Within DFT (PBEsol), Al4PSbAs2 [I-4, no. 82] (+2.4% biaxial strain in the (001) plane) (remark: doubtful) is found to have a mean electronic relative permittivity of 10.29 and a long-wavelength refractive index (mean over directions) of 3.207.

GaAl2PAs2 [P3m1, no. 156] (+0.75% uniaxial strain along [0001]) was studied in DFT (PBE) (remark: doubtful), where its mean electronic relative permittivity equals 10.31 and its long-wavelength refractive index (mean over directions) equals 3.210.

ordered W0.5Mo0.5Se2 [P-6m2, no. 187] (+1.2% biaxial strain in the (0001) plane) was studied in PBE+D3(BJ) (remark: doubtful), where its mean electronic relative permittivity equals 13.84 and its long-wavelength refractive index (mean over directions) equals 3.720.

Ga2AlPAs2 [I-4m2] (+3% biaxial strain in the (001) plane) was studied in DFT (PBE) (remark: doubtful), where its mean electronic relative permittivity equals 12.45 and its long-wavelength refractive index (mean over directions) equals 3.529.

Within DFT (PBEsol), Mg2CdZnO4 (magnesium cadmium zinc oxide) [Pm, no. 6] (+1.6% biaxial strain in the (001) plane, other dimensions held) (remark: doubtful) is found to have a mean electronic relative permittivity of 4.245 and a long-wavelength refractive index (mean over directions) of 2.060.

ordered Mg0.25Cd0.75Se [Amm2, no. 38] (on the lattice of MgCd3S4) was studied in DFT (PBE) (remark: doubtful), where its mean electronic relative permittivity equals 6.490 and its long-wavelength refractive index (mean over directions) equals 2.548.

NaAgBr2 (sodium silver bromide) [P4/mmm, no. 123] was studied in DFT (LDA), where its mean electronic relative permittivity equals 4.840, its long-wavelength refractive index (mean over directions) equals 2.200 and its birefringence (extraordinary less ordinary index) equals 0.007.

Within DFT (PBE), Mg4S2SeTe [P3m1, no. 156] (-1.5% biaxial strain in the (0001) plane) (remark: doubtful) is found to have a mean electronic relative permittivity of 4.684 and a long-wavelength refractive index (mean over directions) of 2.164.

Within DFT (PBEsol), calcium bromide chloride [P2/m, no. 10] (+1.2% biaxial strain in the (001) plane) is found to have a mean electronic relative permittivity of 3.058 and a long-wavelength refractive index (mean over directions) of 1.749.

Within DFT (PBEsol), caesium hydride [Pm-3m, no. 221] is found to have a mean electronic relative permittivity of 3.947, a long-wavelength refractive index (mean over directions) of 1.987 and a birefringence (extraordinary less ordinary index) of 0.000. In experiments on CsH (Fm-3m), the refractive index is 1.28 (at 589 nm).

beta-Si3N4 [P63/m] (-0.8% biaxial strain in the (0001) plane) was studied in RPBE, where its mean electronic relative permittivity equals 4.209. Measurements on unstrained Si3N4 (P63/m) find an electronic permittivity of 4.

ordered Ge0.5Si0.5O2 [Cmmm, no. 65] (at 6 GPa) was studied in PBE+D3, where its mean electronic relative permittivity equals 3.802.

Within PBE+D3(BJ), ordered W0.5Mo0.5S2 [P-6m2, no. 187] (+3% biaxial strain in the (0001) plane) (remark: doubtful) is found to have a mean electronic relative permittivity of 12.69.

Within DFT (PBE), Hf2N2O [Cmc21, no. 36] (on the lattice of Ti2N2O) is found to have a mean electronic relative permittivity of 4.826 and a long-wavelength refractive index (mean over directions) of 2.197.

Ca4Bi2O (calcium bismuth oxide) [I4/mmm, no. 139] (+1.5% uniaxial strain along [001]) was studied in DFT (PBEsol) (remark: doubtful), where its mean electronic relative permittivity equals 11.75 and its long-wavelength refractive index (mean over directions) equals 3.428.

Within DFT (PBE), ScIn2GaN4 (scandium indium gallium nitride) [P3m1, no. 156] (remark: doubtful) is found to have a mean electronic relative permittivity of 7.681 and a long-wavelength refractive index (mean over directions) of 2.771.

B1 lead monotelluride was studied in DFT (PBE) (remark: doubtful), where its mean electronic relative permittivity equals 26.95 and its long-wavelength refractive index (mean over directions) equals 5.192. Experiment gives PbTe (Fm-3m) an electronic permittivity of 33 (approximate value) and a refractive index of 5.5 (infrared).

indium monochloride [Cmcm, no. 63] (+2.4% uniaxial strain along [010]) was studied in DFT (PBEsol) (remark: doubtful), where its mean electronic relative permittivity equals 7.094 and its long-wavelength refractive index (mean over directions) equals 2.663.

Within DFT (PBEsol), ordered AlP0.5As0.5 [P-4m2, no. 115] (+2% uniaxial strain along [110], other dimensions held) (remark: doubtful) is found to have a mean electronic relative permittivity of 8.997.

B1 strontium monoselenide was studied in DFT (PBEsol), where its mean electronic relative permittivity equals 5.409, its long-wavelength refractive index (mean over directions) equals 2.326 and its birefringence (extraordinary less ordinary index) equals 0.000. Measurements on it find an electronic permittivity of 4.33 (rock salt (B1)) and a refractive index of 2.22 (at 589 nm).

wurtzite boron nitride (+3% uniaxial strain along [11-20], other dimensions held) was studied in DFT (PBE), where its mean electronic relative permittivity equals 4.629. Experimentally, unstrained BN (zincblende, F-43m) has an electronic permittivity of 4.46 (300 K).

gallium mononitride [P63/mmc, no. 194] was studied in PBE+D2, where its mean electronic relative permittivity equals 9.539. Experimentally, GaN (wurtzite, P63mc) has an electronic permittivity of 5.35 (high-frequency).

Within DFT (PBEsol), Cu2InGaO4 (copper indium gallium oxide) [P2/m, no. 10] (on the lattice of Cu2InAlO4) (remark: doubtful) is found to have a mean electronic relative permittivity of 5.721 and a long-wavelength refractive index (mean over directions) of 2.392.

dolomite-type SrB2SnO6 [R-3, no. 148] was studied in DFT (LDA), where its mean electronic relative permittivity equals 3.293, its long-wavelength refractive index (mean over directions) equals 1.815 and its birefringence (extraordinary less ordinary index) equals -0.154.